Simulation summary

MEAM (force field) run on hcp Fe finished: average volume per atom = 11.8 Å³ per atom [measured: Fe (Im-3m): volume = 11.73 Å³/atom (diffraction)]